PBEsol run on PdCuNiSn2 (P3m1) finished: average DOS within approximately ±0.2 eV of the Fermi level = 0.346 states/eV per atom, Voigt–Reuss–Hill shear modulus = 37.65 GPa, Hill-averaged Young's modulus = 102.8 GPa, C11 = 179.5 GPa, C12 = 111.0 GPa, C13 = 87.38 GPa
HSEsol+SOC run on Sr2MgAlIn2 (Cm), +1.5% uniaxial strain along [010] finished: atomic volume = 28.2 Å^3/atom
BLYP run on GaPbIO6 (P312) finished: lowest optical-branch frequency at the BZ center (negative for an imaginary mode) = 72.84 cm^-1, mean high-frequency relative permittivity = 4.644, polarization-averaged long-wavelength refractive index = 2.155
PET-OMAD-S (machine-learned potential) run on La3In2 (Immm) finished: atomic volume = 30.2 Å^3/atom
HSE06 run on Ti2Nb2VN5 (P3m1) finished: average DOS within approximately ±0.2 eV of the Fermi level = 0.357 states/eV per atom
PBEsol run on BiCuSeO (P4/nmm), -1.5% biaxial strain in the (001) plane finished: atomic volume = 16.7 Å^3/atom
PBEsol run on ordered Mg0.4Zn0.6O (I-4m2), -2% biaxial strain in the (001) plane finished: calculated energy band gap = 1.29 eV; vs observed: Mg0.4Zn0.6O (alloy, wurtzite, P63mc): optical gap = 4.35 eV (film, 298 K, direct-gap plot, excitonic edge, barrier layer, optical transmittance)
PET-OMat-S (machine-learned potential) run on In3GaAsP3 (R3m) finished: lattice thermal conductivity (κ_xx + κ_yy + κ_zz)/3 at 300 K = 17.36 W m⁻¹ K⁻¹, in-plane (⊥ c) lattice thermal conductivity at 300 K = 19.51 W m⁻¹ K⁻¹, c-axis κ_lat at 300 K = 13.05 W m⁻¹ K⁻¹, isotropic average of the lattice thermal conductivity tensor at 300 K in the absence of isotopic disorder = 17.45 W m⁻¹ K⁻¹
HSE06+D3(BJ) run on HfTiNb2Se8 (C2/m) finished: calculated energy band gap = 0.00 eV
PBEsol run on MgMoBr6 (R-3) finished: C13 = 18.93 GPa, C33 = 58.67 GPa, C44 = 20.48 GPa, ν_H = 0.237, v_L (polycrystal) = 3.301 km s⁻¹, transverse wave speed c_T in a polycrystalline solid = 1.938 km s⁻¹
HSE06 run on NaInSnF6 (P312), +1% biaxial strain in the (0001) plane (remark: without LO-TO splitting) finished: ω_max(Γ) = 554 cm^-1
rVV10 run on ZnN2F2 (C2/m), at 2 GPa (remark: without LO-TO splitting) finished: ω_max(Γ) = 2325 cm^-1
MN12-SX run on BaFe2C2 (I4/mmm), +3% biaxial strain in the (001) plane, other dimensions held finished: calculated energy band gap = 0.00 eV
rMS-RPBEl run on Nb3V2Cr (Cmmm), +1.2% biaxial strain in the (001) plane (remark: doubtful: it relaxed to a cell whose proportions differ from the given one's by over 8%) finished: calculated energy band gap = 0.00 eV
HISS run on NbW3 (Immm), at 8 GPa finished: average DOS within approximately ±0.2 eV of the Fermi level = 0.286 states/eV per atom, Fermi velocity averaged over the Fermi surface = 9.239 10⁵ m/s
r²SCAN run on tetragonal SrHfO3 (I4/mcm) finished: formation energy = -3.65 eV per atom; vs observed: SrHfO3 (monoclinic): formation enthalpy = -1783.6 kJ/mol (298 K)
PBEsol run on PbSi3Ge8 (P1) finished: atomic volume = 23.2 Å^3/atom
HSE06 run on ordered In0.75Ga0.25As (P-43m), on the lattice of In3GaSb4 finished: calculated energy band gap = 0.00 eV; vs observed: unstrained In0.75Ga0.25As (alloy, F-43m): band gap = 0.57 eV (13 K, photoluminescence)
PET-MAD-S 1.6 (machine-learned potential) run on InB3As2Sb2 (P-4m2), on the lattice of InB3P2Sb2 finished: lowest optical-branch frequency at the BZ center (negative for an imaginary mode) = 65.14 cm^-1
HISS+SOC run on Ti2NbPd (Fm-3m) finished: calculated energy band gap = 0.00 eV
vdW-DF2 run on ordered FeSi0.25Ge0.75 (Im-3m) (remark: doubtful) finished: average DOS within approximately ±0.4 eV of the Fermi level = 0.612 states/eV per atom
LDA run on Hf6CdAg5 (Cmm2) finished: average DOS within approximately ±0.4 eV of the Fermi level = 0.498 states/eV per atom
AM05 run on Al5P4As (I-4m2) (remark: doubtful: it includes the strain energy of another functional's geometry) finished: formation energy = -0.51 eV per atom
r²SCAN run on Ni3V2O8 (Cmce) finished: highest Γ-point phonon frequency of the simulation cell = 869.3 cm^-1, largest atomic spin magnetic moment = 1.639 Bohr magnetons; vs observed: ordered moment = 2.4 μB (single crystal, for Ni, 0.1 K, single-crystal neutron diffraction)
r²SCAN run on BaSrCaF6 (Imm2) finished: a-axis lattice constant = 4.117 angstrom, b-axis lattice constant = 5.858 angstrom, unit cell dimension c = 12.23 angstrom, D_calc = 4.267 g/cm^3, mean nearest-neighbor separation = 2.438 angstrom
HSE06 run on YbPdAg4 (F-43m) finished: calculated energy band gap = 0.00 eV
PBEsol run on GaBN2 (P-4m2) finished: B_0 = 265 GPa
HSE06 run on Ti2Al (Cmcm) finished: average DOS within approximately ±0.2 eV of the Fermi level = 0.584 states/eV per atom
r2SCAN+SOC run on MgCd2Be2Te5 (I-4m2) finished: atomic volume = 29.5 Å^3/atom
PBEsol run on TlSe-type KInS2 finished: C13 = 8.23 GPa, C33 = 97.44 GPa, C44 = 10.26 GPa, ν_H = 0.256, v_L (polycrystal) = 3.586 km s⁻¹, transverse wave speed c_T in a polycrystalline solid = 2.055 km s⁻¹
MACE-MPA-0 (machine-learned potential) run on Be4ZnCd3Se8 (P1) finished: atomic volume = 22.3 Å^3/atom
HSE06 run on Fr2ZnF5 (P4/mmm), -1% uniaxial strain along [110] finished: lowest optical-branch frequency at the BZ center (negative for an imaginary mode) = 40.17 cm^-1